Simulation summary

Al₂N₇Sc₄Y (space group C2/m, monoclinic) / GGA-PBE / mean distance from Y to its 6 nearest neighbours: 2.326 Å / mean distance from Al to its 6 nearest neighbours: 2.182 Å
InS (space group P6₃/mmc, hexagonal), 2D form, 4 layers / HSE06@PBE / calculated smallest direct gap: 1.770 eV; vs lab value: bulk InS (β, orthorhombic): smallest direct gap 2.58 eV
C₃GeSi₃Sn (space group P3m1, trigonal), neutral V_Ge defect, 32-atom cell, from the pure elements / GGA-PBEsol (remark: doubtful) / defect formation energy: -1.5 eV
GeO₈Si₃ (space group Immm, orthorhombic), neutral V_Si defect (site 1 of 2), 48-atom cell, from the pure elements / MACE-MPA-0+D3(BJ) (machine-learned potential) / defect formation energy: 14.1 eV
Ta2Mo2SSe7 (space group P3m1), neutral Mo vacancy (site 2 of 2), 36-atom cell / r2SCAN+D3(BJ) / mean outward shift of the defect site's first shell of neighbours: 0.057 Å / largest shift of a host atom: 0.094 Å
(112̄0) 1T-PtTe₂ surface, 10.1 Å film / revPBE / calculated band gap: 0.0 eV; vs lab value: PtTe2 (layered 1T, P-3m1): band gap 0.5 eV (monolayer, scanning tunneling spectroscopy)
S₂Se₄Sn₃ (space group Cm, monoclinic), 2D form, 2 layers / optB88-vdW (remark: doubtful) / electron affinity: 5.4 eV
SnSi (space group R3m) / GGA-PBEsol / density: 4.562 g/cm³ / mean distance to the nearest neighbour: 2.525 Å / lattice constant a: 4.189 Å / lattice constant c: 52.73 Å / mean distance from Si to its 4 nearest neighbours: 2.507 Å
(010) Al₆CoNi₃Ru₂ surface (space group Cmmm, orthorhombic), 6.2 Å film / r2SCAN+rVV10 / density of states within about 0.2 eV of the Fermi level: 0.502 states/eV per atom
(100) O₄SiTi surface (space group Cmmm, orthorhombic), 6.3 Å film / GGA-PBEsol / calculated band gap: 3.2 eV
Hf₃Se₈Zr, 2D form / revPBE / calculated band gap: 0.7 eV
Sn2PtS4Se2 (space group P3m1), Bi substituting for Se (next to 3 Pt), 1 in 8 / SevenNet-l3i5 (machine-learned potential) (remark: doubtful: it includes the strain energy of another functional's geometry) / substitution energy: 0.4 eV
Ga3AlN4 (space group Pm) / HSE06 hybrid DFT / calculated band gap: 3.8 eV; vs lab value: Al0.25Ga0.75N (alloy, amorphous): optical gap 4.1 eV (film, from transmission cutoff near 300 nm, UV-visible transmission)
C₃GeSi₄ (space group Amm2, orthorhombic), neutral Cuᵢ defect, 32-atom cell, from the pure elements / PET-OMAD-S (machine-learned potential) / defect formation energy: 2.5 eV
CoAg (space group P-6m2), (11-20) surface, 8.1 Å film / GGA-PBE / density of states within about 0.2 eV of the Fermi level: 1.119 states/eV per atom / spin polarisation near the Fermi level: -64.27 % / largest spin moment on one atom: 1.837 μB
(001) CoP surface (space group Pnma, orthorhombic), 8.2 Å film / GGA-PBEsol / density of states within about 0.2 eV of the Fermi level: 0.364 states/eV per atom